Computed values

Crystal	Symmetry	Method	Remark	Result	expt.
ZnMnGeO₄	R3̄	HSE06	-	site magnetic moment (max.) 4.08 μ_B; magnetisation μ0M 0.00 T; energy change from FM to the most stable non-FM ordering -39 meV per magnetic atom	-
SmMnSi₂	Cmcm	r²SCAN	4f moments left out	site magnetic moment (max.) 3.13 μ_B; magnetisation μ0M 0.00 T; unsigned degree of spin polarisation at EF 0.00 %; energy change from FM to the most stable non-FM ordering -50 meV per magnetic atom	saturation moment per atom 0.475 μB (powder, 4.2 K, magnetisation extrapolated to infinite field)